DFT results

compound & symmetry & functional & remark & result & experimental value \\
\hline
LaRuF7 & P21/c & r²SCAN+rVV10 & - & formation energy per atom -3.10 eV per atom & - \\
In3NbS6 & P21/m & r²SCAN+rVV10 & - & computed energy band gap 0.53 eV & - \\
Sc2Fe3Si3 & P21/m & r2SCAN meta-GGA & the magnetic order is undecided & net spin moment 0.70 μ_B/atom & - \\
(001) FeCo4SiB2 surface & I4/mcm & r2SCAN meta-GGA & - & E_vac − EF 4.94 eV & - \\
ZnFeInO4 & P4/mmm & r²SCAN+U & - & formation energy per atom -1.56 eV per atom & - \\
CrHf4N3 & Pbcm & r2SCAN meta-GGA & - & net spin moment 0.00 μ_B/atom & - \\
Sr2YBiSe5 & P-1 & r2SCAN meta-GGA & - & formation energy per atom -1.76 eV per atom & - \\
LaCu3Sb2 & P6/mmm & r²SCAN+rVV10 & - & mass density 7.86 g/cm3; energy relative to competing phases 371 meV per atom; cohesive energy of the solid 3.89 eV per atom; density of states at the Fermi level 0.49 per eV per atom & - \\
NiTi5P2S4 & Pmma & r2SCAN meta-GGA & - & average volume per atom 15.8 Å3/atom & - \\
ReN & P63/mmc & HSE06 hybrid DFT & - & computed energy band gap 0.00 eV & - \\
rock-salt ZrC & - & r2SCAN meta-GGA & - & average volume per atom 13.1 Å3/atom & volume = 12.98 Å³/atom (298 K, diffraction) \\
MnFeB2 & Pmn21 & DFT (PBEsol) & - & average volume per atom 7.9 Å3/atom & - \\